Simulation summary

[PET-MAD-S 1.6 (machine-learned potential)] ordered Ba0.5Sr0.5Hf0.5Ti0.5O3 [Pmm2], (001) in-plane biaxial strain of -4.5%: E(ε) − E(0) = 57.39 meV/atom, average in-plane normal stress (+ tensile, − compressive) = -12.51 GPa
[WC] HgPb3S2Te2 [P4/mmm]: DOS within ~0.2 eV of E_F = 0.329 states/eV per atom
[MACE-MPA-0 (machine-learned potential)] ordered Cu2Ge0.5Si0.5O4 [I-4]: bulk elastic modulus = 111 GPa
[PBEsol] TiNi2Al [Fm-3m]: DOS within ~0.2 eV of E_F = 0.852 states/eV per atom, mean Fermi velocity ⟨v_F⟩ = 3.073 10⁵ m/s, VRH shear modulus G = 71.78 GPa, Hill Young's modulus E_H = 190.1 GPa, C11 = 234.0 GPa, C12 = 153.0 GPa; vs expt.: TiNi2Al (phase not stated): Young's modulus 262.3 GPa (reaction phase in brazed joint, nanoindentation)
[GW (G0W0 from PBE)] rutile GeO2 [P42/mnm], at 6 GPa: calculated lowest direct bandgap = 4.044 eV; vs expt.: GeO2 (rutile, P42/mnm) at ambient pressure: band gap 4.6 eV (single crystal, spectroscopic ellipsometry)
[LDA] SnBi2PbO6 [R3] (remark: doubtful: the k-points may have missed a band edge, or a crossing of bands): electron band mass = 0.86 m_e
[EAM (force field)] FeCo2Ni [C2/m]: lowest zone-center optical phonon frequency (negative if imaginary) = 12.06 1/cm
[PBE] ordered Cd0.5Zn0.5O [P-4m2], +1.5% strain applied along the [100] axis (remark: doubtful: the gap is so narrow that the bands may be crossed or inverted): calculated lowest direct bandgap = 0.017 eV
[PBEsol] Ba2S3 [I41md], +4.5% strain applied along the [001] axis (remark: without LO-TO splitting): highest Γ-point phonon frequency = 467 1/cm
[PBE] ordered Sn1.25Si0.75C [Pm]: avg. 1NN shell distance (Sn site) = 2.304 Å
[PBE] ordered Ba0.5Ca0.5HfO3 [Pmm2]: ΔE_f = -3.35 eV atom⁻¹
[PBEsol] ordered Ga1.5Al0.5O3 [R3], +3.6% strain applied along the [11-20] axis: mean lateral strain ε_lat = -0.964 %
[PBEsol] ordered InP0.75As0.25 [Cm]: cell parameter a = 13.90 Å, lattice constant b = 4.194 Å, c = 7.260 Å, crystallographic density D_x = 4.997 g/cc, average nearest-neighbor distance = 2.553 Å, angle between the a and c axes of the conventional cell = 100.1 deg
[optB88-vdW] TiF2Br2 [Cmmm], (010) in-plane biaxial strain of +1.6%: mean atomic volume = 25.1 Å3/atom
[PET-OMAD-S (machine-learned potential)] ordered PbS0.75Te0.25 [Cc], P1 ordered phase, 42% dissimilar pairs: ΔE_f = -0.48 eV atom⁻¹
[AM05] VHI [P63/mmc], at 4 GPa: DOS within ~0.2 eV of E_F = 1.108 states/eV per atom, DOS spin polarization near E_F = 100 %, maximum local spin moment = 2.699 μ_B